## Bi12GeO20 (I23)
vdW-DF2 results
polycrystalline shear modulus G: 26.6 GPa
polycrystalline Young's modulus E: 67.5 GPa
orientation-averaged Poisson's ratio: 0.269
single-crystal elastic constant C11: 99.4 GPa
single-crystal elastic constant C12: 23.2 GPa
single-crystal elastic constant C13: 23.2 GPa
experiment: shear modulus = 32 GPa, Young's modulus = 82 GPa, Poisson's ratio = 0.28, C11 = 128 GPa (single crystal, constant electric field), C12 = 30.5 GPa (single crystal, constant electric field)

## cubic LaRu4Sb12 (Im-3)
DFT-r2SCAN results
polycrystalline shear modulus G: 56.6 GPa
polycrystalline Young's modulus E: 144 GPa
orientation-averaged Poisson's ratio: 0.270
single-crystal elastic constant C11: 208 GPa
single-crystal elastic constant C12: 51.9 GPa
single-crystal elastic constant C13: 51.9 GPa
experiment: C11 = 167.6 GPa (single crystal, 77 K, ultrasound)